Simulation summary

At the PBE+D3(BJ) level, Bi1 Sb1 Te3 [#8] shows a lattice constant a of 20.22 Å, a lattice constant b of 4.328 Å, a lattice constant c of 14.17 Å, a density of 7.277 g/cm³, a mean distance to the nearest neighbour of 3.051 Å and a β of the conventional cell of 128.0 °.

According to LAK, phosphorus incorporated on the arsenic sublattice (P_As) in a sheet of As1 Br1 W1 (in-plane biaxial strain ε = +2%, substitution fraction 1/12) (remark: doubtful: it includes the strain energy of another functional's geometry) has a substitution energy of -0.16 eV.

At the GLLB-SC level, beta-Si3N4 shows a calculated smallest direct gap of 7.256 eV. Experimentally, Si3N4 (cubic spinel, Fd-3m) has a band gap of 4.8 eV (powder, soft X-ray absorption and emission spectroscopy).

At the LDA level, Pb3S2Se [P-3m1] (remark: doubtful) shows an elastic constant C44 of 54.85 GPa, a Poisson's ratio (Hill average) of 0.266, a longitudinal speed of sound in a polycrystal of 3.607 km/s, a transverse speed of sound in a polycrystal of 2.036 km/s and an elastic Debye temperature of 228.5 K.

According to PBEsol, Ge2 La1 O8 Ta1 [#119] has a volume of 12.6 Å³/atom.

At the PBEsol level, a neutral osmium monovacancy (V_Os) in RuB2-type OsB2 (supercell of 24 atoms) shows a density of states within about 0.4 eV of the Fermi level of 0.239 states/eV per atom.

According to r2SCAN, the Ce1 O6 Th2 (001) surface [#71] (17.5-Å-thick slab) has a surface energy of 1.38 J/m2.

At the PBEsol level, a neutral In-on-Ga antisite (site 2 of 4) in InGa4P3As2 [Cm] (30-atom cell) shows a calculated gap between filled and empty levels of 0.028 eV.